PBE+D3(BJ) run on TiMoSSe3 [P3m1], (0001) biaxial strain, ε = -1% finished: N(E) within ~0.4 eV of EF = 0.287 states/eV per atom, energy relative to the unstrained structure = 2.686 meV/atom, mean in-plane stress σ∥ (positive = tensile) = -1.998 GPa
rev-vdW-DF2 run on SnSiC2 [Pmm2] finished: cell parameter a = 2.637 angstrom, cell length b = 3.057 angstrom, c = 7.378 angstrom, D_calc = 4.770 g/cm3, average nearest-neighbor distance = 1.860 angstrom
mBJ run on PbTiO2Te [P4mm] finished: average electron effective mass = 0.70 mₑ
HSE06@PBE run on monoclinic tungsten trioxide [P21/c], (001) biaxial strain, ε = +2% finished: calculated electronic band gap = 2.9 eV; vs measured: unstrained WO3 (P21/c): band gap 2.7 eV (indirect)
TPSS run on SrSnS3 [Amm2], at 4.5 gigapascals finished: N(E) within ~0.2 eV of EF = 0.199 states/eV per atom
LDA (VWN) run on TaNb4C5 [R-3m], (0001) biaxial strain, ε = +1.5% (remark: doubtful: the k-mesh, or the interpolation on it, may be too coarse) finished: N(E) within ~0.2 eV of EF = 0.403 states/eV per atom
LAK run on NbMoS4 [R3m] finished: N(E) within ~0.2 eV of EF = 0.410 states/eV per atom
HSE06@PBE run on Sr3AlAs3 [Cmce], under uniaxial strain of -4.5% in the [100] direction finished: calculated minimum direct energy gap = 1.639 eV
DFT (LDA) run on lithium hydride [Fm-3m], ε = +2% along [111], all other strain components zero (remark: without LO-TO splitting) finished: highest Γ-point phonon frequency = 636 1/cm; vs measured: unstrained LiH (Fm-3m): highest zone-centre phonon 592 cm⁻¹ (zone-centre TO phonon)
DFT-PBEsol run on InNbC2 [P63mc] (remark: doubtful) finished: D_calc = 6.419 g/cm3, In-site bond length averaged over the 4 nearest neighbours = 2.211 angstrom
HSE06@PBE run on CdZnGa4O8 [F-43m], at 20 gigapascals finished: calculated minimum direct energy gap = 4.225 eV
rVV10 run on TiMo3S8 [P-6m2] finished: second-order elastic constant C44 = 10.49 GPa
DFT-PBE run on tantalum pentoxide [Cmmm], under uniaxial strain of +1% in the [010] direction finished: volume = 14 Å³ per atom; vs measured: unstrained Ta2O5 (Pmmm): volume 12.73 Å³/atom (diffraction)
HSE06@PBE run on CsRbSnFI5 [Imm2] finished: calculated electronic band gap = 1.4 eV
DFT-PBEsol run on TiNbSi2 [Pmm2] finished: D_calc = 5.498 g/cm3, average nearest-neighbor distance = 2.586 angstrom, cell parameter a = 3.518 angstrom, cell length b = 3.770 angstrom, c = 4.485 angstrom, Nb-site bond length averaged over the 12 nearest neighbours = 2.791 angstrom
DFT-PBE run on Sc2InGaAl2N6 [C2] (remark: doubtful: it includes the strain energy of another functional's geometry) finished: heat of formation = -0.9 eV atom⁻¹